Computed values

tantalum oxide (Ta₂O₅) (C2) | HSE06 hybrid DFT | calculated direct gap E_g^dir: 4.42 eV; vs lab value: Ta2O5 (Amm2): band gap 4.0 eV (powder, diffuse reflectance)
lithium uranium fluoride (Li₂UF₆) (P31m) | HSE06 hybrid DFT | calculated direct gap E_g^dir: 3.55 eV | density ρ: 5.99 g/cc
TlBiSCl2 (Pnma) | r2SCAN+rVV10 | calculated direct gap E_g^dir: 2.44 eV
PbMg(CO₃)₂ (R3̄) | HSE06 hybrid DFT | calculated direct gap E_g^dir: 5.93 eV
strontium gallium selenide (SrGa₂Se₄) (I422) | HSE06 hybrid DFT | calculated direct gap E_g^dir: 2.99 eV
Na4CuAgSb2 (C2/m) | HSE06 hybrid DFT | calculated direct gap E_g^dir: 1.21 eV
P₂O₃S₂ (R3) | r2SCAN meta-GGA | calculated direct gap E_g^dir: 4.28 eV
Ba₂AgPI₂ (P6₃/mmc) | HSE06 hybrid DFT | calculated direct gap E_g^dir: 1.78 eV